Computed values

At the DFT (PBE) level, the (0001) surface of B6As (space group R-3m) (7.9 Å film) shows an ionization energy of 5.49 eV.

According to DFT (PBEsol), Li4Ag2ZnGe (space group R3m) has a density of states within about 0.4 eV of the Fermi level of 0.272 states/eV per atom.

At the r²SCAN+D4 level, Cd on the Au site (Cd_Au) in rubidium auride (RbAu) (space group Pm-3m, #221) (1 in 16) (remark: doubtful) shows a substitution energy of 0.58 eV.

According to PBE+D3(BJ), CuSnO2 (space group P4mm, #99) has a lattice constant a of 3.846 Å, a lattice constant c of 4.137 Å, a density of 5.814 g/cm³, a mean distance to the nearest neighbour of 2.031 Å and a mean spacing of the layers of 4.137 Å.

According to DFT (PBEsol), Cd on the Ga site (Cd_Ga) in 3C-gallium monophosphide (1 in 16) has a calculated widest gap near the Fermi level of 1.454 eV and a calculated gap between filled and empty levels of 0.000 eV. Measurements on undoped GaP (zinc blende, F-43m) find a band gap of 2.26 eV (indirect).

At the PBE+D3(BJ) level, an isolated sheet of 3R-indium(II) selenide (2 layers) shows a calculated band gap of 1.03 eV. Experiment gives InSe (R3m) a band gap of 1.67 eV (nanostructure, 3 layers, 300 K, Photoluminescence).

According to vdW-DF, an isolated sheet of niobium(IV) sulfide (NbS2) (space group P-3m1, #164) (3 layers) has a work function of 5.43 eV.

At the DFT (LDA) level, an isolated sheet of ordered HfTe1.5S1.5 (space group Pm, #6) (3 layers) (remark: doubtful) shows a density of states within about 0.2 eV of the Fermi level of 0.163 states/eV per atom.

At the revPBE level, the (11-20) facet of In2NAs (space group P3m1, #156) (3.9 Å film) shows an electron affinity of 3.25 eV.

According to DFT (LDA), Al on the Sn site (Al_Sn) in ζ′-Au5Sn (space group R32, #155) (1 in 4) (remark: doubtful) has a substitution energy of -0.62 eV.

At the PBE+D3(BJ) level, the (010) facet of orthorhombic magnesium silicon nitride (13.0 Å film) shows an ionization energy of 5.61 eV.

At the DFT (r2SCAN) level, Nb on the Ge site (Nb_Ge) (site 1 of 2) in ordered Ge1.5Si1.5N4 (space group C2, #5) (1 in 6) shows a lattice constant a of 9.413 Å, a lattice constant b of 6.699 Å, a lattice constant c of 6.611 Å, a mean distance from the doped site to its 4 nearest neighbours of 1.998 Å and a change in volume per atom of 2.601 %.